First-principles data

crystal, symmetry, case, theory, remark, result, measured
LaOI, P4/nmm, "sheet, 1 layer", HSE06 hybrid DFT, -, theoretical smallest direct gap 4.830 eV, "bulk LaOI (P4/nmm): band gap = 4.82 eV (powder, diffuse reflectance)"
GaAlS3, Cm, -, DFT (PBE), -, theoretical band gap 1.36 eV, -
orthorhombic K4Ag2NbVS8, F222, -, r2SCAN meta-GGA, -, hole mass (harmonic mean over directions) 1.495 m_e; energy of mixing from K2AgVS4 and K2AgNbS4 in the Fddd structure 0.774 meV/atom, -
monoclinic LiAsSe2(110) surface, C2/m, film 10.9 angstroms in thickness, optB86b-vdW, -, ionization energy 5.21 eV, -
monoclinic MgSn2GeO4, Pm, -, optB88-vdW, -, mean electron mass 0.41 m_e, -
trigonal In3Al3P2Sb4, P3m1, -, DFT (PBEsol), -, theoretical gap between filled and empty levels 0.000 eV, -
monoclinic La2PtAuAl6(010) surface, Cm, film 4.3 angstroms in thickness, DFT (PBEsol), -, mean distance to the nearest neighbour 2.616 Å; distance between the film's outermost nuclei 2.557 Å; shortest distance between two atoms 2.447 Å, -
trigonal Co2AlPb2, P-3m1, -, PBE+rVV10L, -, theoretical band gap 0.00 eV, -
trigonal Sn3CGe2(11-20) surface, P3m1, film 6.1 angstroms in thickness, DFT (PBEsol), doubtful, density of states within about 0.2 eV of the Fermi level 0.253 states/eV per atom, -
WZ indium monoarsenide(10-10) surface, -, film 3.7 angstroms in thickness, r2SCAN meta-GGA, -, mean distance to the nearest neighbour 2.599 Å; distance between the film's outermost nuclei 1.978 Å; shortest distance between two atoms 2.599 Å, -
monoclinic sodium nickel dioxide(100) surface, -, film 7.5 angstroms in thickness, DFT-LDA, doubtful: it includes the strain energy of another functional's geometry, surface energy 1.29 J/m2, -
zinc-blende Si0.5Ge0.5(110) surface, F-43m, H-capped slab of thickness 4.0 Å, BLYP, -, electron affinity 2.77 eV, -
trigonal MnNiTe2(10-10) surface, P-3m1, film 13.9 angstroms in thickness, DFT (PBEsol), -, surface energy 0.55 J/m2, -
tetragonal CuIn2O4, I4_1/amd, "neutral In vacancy defect (Vac_In), simulation box of 28 atoms", DFT (PBEsol), -, mean outward shift of the defect site's first shell of neighbours 0.178 Å; largest shift of a host atom 0.231 Å, -
tetragonal beryllium monoxide, P4_2/mnm, "neutral Be vacancy defect (Vac_Be), simulation box of 32 atoms", r2SCAN meta-GGA, -, mean outward shift of the defect site's first shell of neighbours 0.142 Å; largest shift of a host atom 0.168 Å, -
ordered In0.75Ga0.25Se, -, "substitutional Sn on the In site (Sn_In) (site 3 of 3) in a sheet, 16.7% Sn doping", PBEsol+D3, -, theoretical widest gap near the Fermi level 1.035 eV; theoretical gap between filled and empty levels 0.000 eV, -